Computed values

[HSE06] TlUF6 [R-3]: largest single-site spin moment (m_max) = 1.076 μB
[HISS] Fe2Cr3O12 [P21/c, no. 14], in the unit cell of Fe2Se3O12: largest single-site spin moment (m_max) = 4.221 μB
[HSE06] HfFe2 [Fd-3m, no. 227], parallel spin alignment: largest single-site spin moment (m_max) = 2.729 μB
[HISS] Ag2NiGeSe4 [I-4, no. 82], opposite spins on successive (110) layers: largest single-site spin moment (m_max) = 1.611 μB
[PBEsol] KRbNaHoF6 [P42/mmc, no. 131]: largest single-site spin moment (m_max) = 3.842 μB, relative energy E_rel (reference: F-43m ordering) = 54.51 meV atom⁻¹
[r2SCAN+rVV10] ilmenite-type MnGeO3 [R-3], -0.5% biaxial strain in the (0001) plane: largest single-site spin moment (m_max) = 4.502 μB; vs observed: MnGeO3 (R-3): ordered moment = 4.6 μB (for Mn, at 4.2 K, by neutron diffraction, on a powder)
[rev-vdW-DF2] FeGeO2 [Cm, no. 8]: largest single-site spin moment (m_max) = 3.124 μB
[PBEsol+U+SOC] Pu2O2S [P-3m1, no. 164], uniaxial strain ε = +0.8% along [0001]: largest single-site spin moment (m_max) = 4.623 μB, maximum absolute site-resolved orbital moment m_orb = 2.652 μB